First-principles data

rocksalt barium monosulfide (Fm-3m), point defect Cu_i⁰, 32-atom host supercell / DFT (LDA) / theoretical largest eigenvalue gap in the neighborhood of the Fermi level: 1.754 eV / theoretical energy gap between occupied and unoccupied states: 0.000 eV [measured: undoped BaS (Fm-3m): band gap 3.78 eV]
Zr2TiN3 (P2/m) / DFT-PBE / cell length a: 5.509 angstrom / unit cell dimension b: 3.183 angstrom / cell length c: 7.787 angstrom
Cd3Hg2S3Se2 (R3m) / PET-MAD-S 1.6 (machine-learned potential) / formation enthalpy: -0.57 eV/atom
PbBr2 (Cmce), sheet, 3 layers / rev-vdW-DF2 / IP: 7.03 eV
Ga2AlAsSb2(100) surface (I-4m2), 10.7 Å thick film / PBE+D3(BJ) / electronic density of states near the Fermi level (within about 0.2 eV): 0.392 states/eV per atom
CdCuGe (Ima2) / DFT-PBEsol / formation enthalpy: 0.07 eV/atom
Sb2Se2Te (R-3m), ultrathin sheet, layer count 1 / PBE+D3(BJ) / conduction band minimum below the vacuum level: 4.57 eV
PbHfS3 (Pnma), (010) surface, 3.8 Å film / DFT-PBEsol / theoretical bandgap energy: 2.22 eV
ZrCuSiP(100) surface (P4/nmm), 7.1 Å thick film / PBE+rVV10L (remark: doubtful: it includes the strain energy of another functional's geometry) / surface energy σ: 2.04 J m-2
ordered AlP0.25As0.75(010) surface (Cm), 6.0 Å thick film / MACE-MPA-0 (machine-learned potential) / surface energy σ: 0.68 J m-2
α-cristobalite germanium(IV) oxide(100) surface (P41212), 9.9 Å thick film / DFT-PBEsol / conduction band minimum below the vacuum level: 5.24 eV
BaPbV2Se6 (P-6m2) / DFT-PBE / cell volume per atom: 24.6 Å3/atom
ordered Ge0.5Si0.5O2 (C2221) / DFT (LDA) / theoretical minimum direct band gap: 4.676 eV
ordered Zr0.5Ti0.5Si(010) surface (Pmc21), 15.4 Å thick film / DFT (LDA) / E_vac − EF: 3.66 eV
hexagonal diamond elemental silicon(10-10) surface, d_slab = 10.0 Å, hydrogen termination / HSEsol / theoretical bandgap energy: 1.44 eV [measured: bulk Si (4-layer polytype, P63/mmc): band gap 1.2 eV (optical transmission)]
TiMoN2 (P-3m1) / DFT-PBE (remark: doubtful: it includes the strain energy of another functional's geometry) / formation enthalpy: -0.95 eV/atom